crystal & symmetry & system & method & remark & result & experiment \\
\hline
trigonal C$_2$SiV & P3m1 & (11$\bar{2}$0) face, 7.8 Å slab & DFT (PBEsol) & - & calculated E$_{gap}$ 0.00 eV & - \\
2H-TaS2 & P63/mmc & sheet, 4 layers & PBE+D3(BJ) & - & work function φ 5.93 eV & TaS2 (P63/mmc): work function = 5.6 eV \\
hcp Zn & - & (0001) face, 16.2 Å slab & DFT (PBEsol) & - & work function φ 4.27 eV & work function = 4.26 eV ((0001) face, photoelectric) \\
PSi & - & freestanding sheet & DFT (r2SCAN) & - & unit-cell edge length a 3.520 Å; unit cell dimension b 20.47 Å; out-of-plane distance between the outermost atoms 4.665 Å & - \\
dolomite-type MgCdC2O6 & R-3 & Ca substituting for Mg, 1 in 4 & DFT (PBEsol) & doubtful: it includes the strain energy of another functional's geometry & substitutional energy -0.69 eV & - \\
orthorhombic BaO$_6$PbSnZr & Pmm2 & - & DFT (r2SCAN) & doubtful: it includes the strain energy of another functional's geometry & E$_f$ -2.64 eV per atom & - \\
trigonal Ge$_2$S$_5$Sc$_2$ & P$\bar{3}$m1 & Zr substitutional on Sc (Zr$_\text{Sc}$), sublattice concentration 1/8 & rev-vdW-DF2 & - & substitutional energy 1.24 eV & - \\
orthorhombic S$_2$SeZn$_3$ & Imm2 & - & PET-OMAD-S+D3(BJ) (machine-learned potential) & - & mixing enthalpy with respect to F$\bar{4}$3m ZnSe and F$\bar{4}$3m ZnS 4.601 meV per atom & - \\
ThGeO4 & I41/amd & - & MACE-MPA-0 (machine-learned potential) & - & C$_{44}$ 50.05 GPa; Poisson's ratio (Voigt–Reuss–Hill average) 0.337; v$_L$ (polycrystal) 5.638 km s⁻¹; transverse acoustic velocity v$_T$ in polycrystalline form 2.798 km s⁻¹; Debye temperature from elastic constants 382.1 K & - \\
TaNbP2 & Imm2 & - & MACE-MPA-0 (machine-learned potential) & - & E$_f$ -0.93 eV per atom & - \\
monoclinic Hf$_3$NbS$_8$ & P2/m & neutral antisite Nb on the Hf sublattice (Nb$_\text{Hf}$) (site 1 of 3), 24-atom supercell & DFT (PBEsol) & - & density of states within about 0.4 eV of the Fermi energy 0.352 states/eV per atom & - \\
orthorhombic B$_2$CoMnNi$_2$ & Fmm2 & (110) face, 5.4 Å slab & DFT (PBEsol) & - & net spin moment 0.62 μ_B/atom & - \\
hexagonal MoN$_2$V & P6$_3$/mmc & (10$\bar{1}$0) face, 9.7 Å slab & DFT-LDA & doubtful: it includes the strain energy of another functional's geometry & surface energy σ 3.12 J m-2 & - \\
hexagonal AlO$_6$ScY$_2$ & P$\bar{6}$m2 & - & DFT (r2SCAN) & - & calculated E$_g$ (direct) 3.623 eV & - \\
trigonal Mg$_2$N$_2$Sr & P$\bar{3}$m1 & (11$\bar{2}$0) face, 5.5 Å slab & rSCAN & - & calculated E$_g$ (direct) 0.446 eV & - \\
trigonal ordered Cd$_{0.5}$Zn$_{0.5}$Te & P3m1 & neutral antisite Zn on the Te sublattice (Zn$_\text{Te}$) (next to 1 Cd and 3 Zn), 36-atom supercell & DFT (PBE) & - & mean outward displacement of first-shell atoms from the defect site 0.086 Å; maximum atomic displacement in the host lattice 0.607 Å & - \\
cubic GeLi$_2$Zn & F$\bar{4}$3m & - & MACE-MPA-0 (machine-learned potential) & - & cell volume per atom 14.6 A^3/atom & volume = 14.28 Å³/atom (diffraction) \\
tetragonal LaNiSi & I4$_1$md & (110) face, 4.4 Å slab & DFT (r2SCAN) & - & surface energy σ 1.19 J m-2 & - \\
FeSi-type GaPt & - & Hg substitutional on Ga (Hg$_\text{Ga}$), sublattice concentration 1/16 & DFT (PBE) & - & unit-cell edge length a 5.000 Å; average bond length at the dopant site (7 nearest neighbors) 2.822 Å; lattice volume change on a per-atom basis 1.678 % & - \\
orthorhombic Mo$_2$N$_3$Ta & Pmm2 & neutral N monovacancy (V$_\text{N}$) (site 3 of 4), 24-atom cell, chemical potentials of the pure elements & rev-vdW-DF2 & doubtful: it includes the strain energy of another functional's geometry & formation energy E$_f$ 1.78 eV & - \\
orthorhombic Al$_3$Hf$_4$ & Cmmm & Zn substitutional on Al (Zn$_\text{Al}$), sublattice concentration 1/12 & DFT (PBEsol) & - & unit-cell edge length a 5.308 Å; unit cell dimension b 9.170 Å; c-axis length 5.337 Å; average bond length at the dopant site (12 nearest neighbors) 2.894 Å; lattice volume change on a per-atom basis -0.556 % & - \\
monoclinic Cu$_3$Pt & C2/m & (010) face, 8.1 Å slab & DFT-LDA & - & density of states within about 0.2 eV of the Fermi energy 0.325 states/eV per atom & - \\
CoPtAl2 & Pmc21 & (010) surface, 20.6 Å film & DFT (PBE) & - & density of states within about 0.2 eV of the Fermi energy 0.692 states/eV per atom & - \\
monoclinic Al$_2$GaLi$_3$O$_6$ & C2/m & - & revPBE & doubtful: it includes the strain energy of another functional's geometry & E$_f$ -2.26 eV per atom & - \\
monoclinic MoS$_4$Ti & Pm & - & DFT (PBEsol) & doubtful: it includes the strain energy of another functional's geometry & E$_f$ -1.03 eV per atom & - \\
rhombohedral ordered AlP$_{0.4}$As$_{0.6}$ & R3m & - & DFT (PBE) & without LO-TO splitting & maximum zone-center phonon frequency (no LO-TO splitting) 437 cm^-1 & - \\
anti-CdI2-type OTi$_2$ & - & (11$\bar{2}$0) face, 4.5 Å slab & DFT (PBE) & - & surface energy σ 2.07 J m-2 & - \\
rhombohedral ordered Mg$_{0.5}$Zn$_{0.5}$Te & R3m & (11$\bar{2}$0) face, 4.4 Å slab & PW91 & - & electron affinity χ 3.06 eV & - \\
monoclinic AlCa$_4$Li$_7$ & P2/m & - & DFT (PBEsol) & - & density of states within about 0.4 eV of the Fermi energy 0.719 states/eV per atom & - \\
B2 PdCu & Pm-3m & (110) surface, 10.7 Å film & DFT-LDA & doubtful & density of states within about 0.2 eV of the Fermi energy 0.684 states/eV per atom & - \\
1T-HfS$_2$ & P$\bar{3}$m1 & freestanding sheet, 2 monolayers & PBE+D3(BJ) & - & cleavage energy E$_{cl}$ 0.41 J m-2 & - \\
RuSc & - & film with its surfaces parallel to the (110) planes, approximately 9 Å thick, with Ti on the outermost Sc sites & DFT-LDA & - & density of states within about 0.2 eV of the Fermi energy 0.879 states/eV per atom & - \\